First-principles data

Compound  Space group  Case  Method  Result  lab value
CsCl-type RuSi  Pm-3m  -  r²SCAN  density of states within about 0.4 eV of the Fermi level 0.132 states/eV per atom  -
GaAlSeS  -  two-dimensional structure, bilayer, parallel stacking, Se over Se  HSE06+D3  calculated band gap 2.3 eV  -
LaPtGe$_{2}$  Cmcm  -  r²SCAN  lattice constant a 4.417 Å; lattice constant b 17.30 Å; lattice constant c 4.432 Å; density 9.404 g/cm³; mean distance to the nearest neighbour 2.692 Å; mean distance from Pt to its 5 nearest neighbours 2.518 Å  a = 4.377, b = 17.186, c = 4.394 Å (X-ray diffraction, on the paper's own axes)
Hf$_{4}$Os$_{2}$Al$_{3}$In$_{3}$  P$\bar{6}$m2  1/1 superlattice  PET-OMAD-S (machine-learned potential)  formation energy -0.3 eV/atom  -